Computed values

Formula & Space group & Case & Functional & Remark & Result & lab value \\
\hline
NbNO₂F₆ & C2/m & at 1 GPa & HSE06+BSE & - & binding energy of the first direct exciton 3.203 eV; lowest bright exciton energy 4.265 eV; index of refraction n at a wavelength of 589 nm accounting for electron-hole attraction 1.601 & - \\
Al₂GaP₃ & Cc & -1% uniaxial strain along [100] & HSE06 hybrid DFT & - & volume per atom 20.3 Å³/atom & - \\
C7H5Br2NO2 & P-1 & -1% uniaxial strain along [010] & HSE06+D3(BJ) & doubtful & electron band mass 4.92 mₑ & - \\
BiEu₂Sb₂ & Immm & at 2 GPa & MACE-MPA-0 (machine-learned potential) & - & volume per atom 30.7 Å³/atom & - \\
L21 InPd₂Zr & - & - & rMS-RPBEl & - & volume per atom 17.8 Å³/atom & - \\
chalcopyrite AlAgS₂ & - & at 2 GPa & HSE06 hybrid DFT & - & volume per atom 20.8 Å³/atom & AlAgS2 (I-42d) at ambient pressure: volume 20.80 Å³/atom (diffraction) \\
LaTa3O9 & Pnma & - & DFT-LDA & doubtful: it includes the strain energy of another functional's geometry & formation energy -3.44 eV/atom & - \\
C₆H₁₄N₂Te₁₀ & P-1 & - & HSE06+D3(BJ) & - & lowest optical phonon frequency at Γ (imaginary shown as negative) 36.64 cm^-1 & - \\